DFT results

When Ga2NP (R3m) is calculated with PBE+D3(BJ), the ΔH_f is -0.24 eV per atom. We ran DFT-PBEsol on ordered GeS1.6Se0.4 (P-3m1) (remark: doubtful: it includes the strain energy of another functional's geometry) and found that its ΔH_f is -0.25 eV per atom. When ordered Sn0.375Si0.625 (Cmm2) is calculated with DFT-PBEsol, the ΔH_f is 0.14 eV per atom. When a sheet of zirconium tin sulfide (ZrSnS4) (both in-plane lattice constants changed by -1%) is calculated with DFT (LDA), the strain energy is 2.538 meV atom⁻¹ and the mean in-plane 2D stress (positive = tensile) is -0.905 N/m. Experimentally, GaSe (P63/mmc) has a volume of 24.13 Å³/atom (diffraction). When β-GaSe (input structure in space group P63/mmc) is calculated with DFT (LDA), the V/N is 23.6 Å^3/atom. When ordered Sn0.25Si0.75 (Fmm2) ((010) biaxial strain, ε = +0.75%) is calculated with DFT-PBE (remark: without LO-TO splitting), the ω_max(Γ) is 460 cm⁻¹. When zirconium titanium carbide (Zr2TiC) (P6_3/mmc) (ε_biax = +1.6% in the (0001) plane, all other strains zero) is calculated with DFT-PBEsol, the average distance from each atom to its closest neighbor is 2.497 Å, the shortest Zr–neighbor distance in the first coordination shell is 2.296 Å and the longest center-to-vertex distance in the Zr coordination polyhedron is 2.296 Å. When monoclinic InGaO3 (C2/m) ((001) biaxial strain, ε = +0.8%) is calculated with DFT-PBEsol, the a is 13.10 Å, the b-axis lattice constant is 3.259 Å, the cell length c is 5.989 Å, the volumetric mass density is 6.173 g/cm^3, the average distance from each atom to its closest neighbor is 1.906 Å and the shortest O–neighbor distance in the first coordination shell is 1.831 Å.